{"formula": "ordered In₀.₂₅Al₀.₇₅As₀.₅P₀.₅", "sg": "Amm2", "case": "superlattice with 1/1 periodicity", "xc": "r²SCAN", "electron effective mass m* [mₑ]": 0.31}
{"formula": "gallium phosphide (GaP)", "lab value": "electron mass = 0.25 m_e (n-type, cyclotron mass, B along [100], pulsed-field cyclotron resonance)", "xc": "GGA-PBE", "electron effective mass m* [mₑ]": 0.32}
{"formula": "ordered Sc₀.₅Al₀.₅BN₂", "sg": "P3m1", "case": "superlattice with 3/3 periodicity", "xc": "GGA-PBEsol", "electron effective mass m* [mₑ]": 1.29}
{"formula": "HfSnCl₈", "sg": "P-1", "case": "superlattice with 2/2 periodicity", "xc": "PBE+D3(BJ)", "remark": "doubtful", "electron effective mass m* [mₑ]": 2.12}
{"formula": "ordered ZnTe₀.₂₅S₀.₂₅Se₀.₅", "sg": "P3m1", "case": "superlattice with 2/2 periodicity", "xc": "r²SCAN", "electron effective mass m* [mₑ]": 0.15}
{"formula": "B₂AsSb", "sg": "R3m", "xc": "GGA-PBEsol", "electron effective mass m* [mₑ]": 0.30}
{"formula": "Ba₂CuO₂Br", "sg": "R-3m", "xc": "PBE+D3(BJ)", "electron effective mass m* [mₑ]": 0.91}
{"formula": "Ge4S2TeSe", "sg": "Pm", "case": "2 + 2 superlattice", "xc": "GGA-PBEsol", "remark": "doubtful: the gap is so narrow that the bands may be inverted", "electron effective mass m* [mₑ]": 0.16}
{"formula": "tausonite (strontium titanate)", "lab value": "electron mass = 1.8 mₑ (roughly, a density-of-states mass, at light doping, below 9 K, from the electronic specific heat, on Nb-doped single crystals)", "xc": "GGA-PBE", "electron effective mass m* [mₑ]": 0.58}
{"formula": "ordered ZnTe₀.₂₅Se₀.₂₅S₀.₅", "sg": "P-4m2", "case": "superlattice with 3/3 periodicity", "xc": "GGA-PBE", "electron effective mass m* [mₑ]": 0.12}
{"formula": "LaScAg₂O₄", "sg": "P2/m", "case": "superlattice with 1/1 periodicity", "xc": "r²SCAN", "electron effective mass m* [mₑ]": 0.70}
{"formula": "Ba2Sr2TeSe3", "sg": "P4mm", "case": "2 + 2 superlattice", "xc": "GGA-PBE", "electron effective mass m* [mₑ]": 0.40}
{"formula": "InBN₂", "sg": "P3m1", "xc": "GGA-PBE", "electron effective mass m* [mₑ]": 0.16}
{"formula": "ordered Hf₀.₅Zr₀.₅Ge₀.₅Si₀.₅O₄", "sg": "I-4", "case": "superlattice with 1/1 periodicity", "xc": "r²SCAN", "remark": "doubtful", "electron effective mass m* [mₑ]": 2.86}
{"formula": "Ga₃P₂As", "sg": "Cm", "xc": "GGA-PBEsol", "electron effective mass m* [mₑ]": 0.16}
{"formula": "LaLuTa₂O₈", "sg": "P-1", "case": "superlattice with 2/2 periodicity", "xc": "GGA-PBE", "remark": "doubtful", "electron effective mass m* [mₑ]": 1.64}